Simulation summary

| Compound | Space group | lab value | Method | Remark | Average volume per atom [Å³/atom] |
|---|---|---|---|---|---|
| K1 Nb1 O3 | Pm-3m | K1 Nb1 O3 (P4mm): volume = 12.98 Å³/atom (diffraction) | DFT-HSE06 | - | 13 |
| Al1 Hf4 Ni1 | P4/mcc | - | DFT-r2SCAN | - | 19 |
| Ca2 Co1 Cu2 O5 | Cmmm | - | MACE-MPA-0 (machine-learned potential) | - | 12 |
| Hg2 In3 Li3 S5 Se3 | P1 | - | DFT-r2SCAN | - | 25 |
| Au2Al2STe3 | P1 | - | PET-OMAD-S+D3(BJ) (machine-learned potential) | - | 24 |
| TaNbWMo | P4mm | - | MACE-MPA-0 (machine-learned potential) | - | 17 |
| Br2 Ca3 Cl1 P1 | P4/mmm | - | LAK | - | 28 |
| ordered Si2Se0.25S0.75 | Cm | - | rev-vdW-DF2 | doubtful: it relaxed to a cell whose proportions differ from the given one's by over 8% | 22 |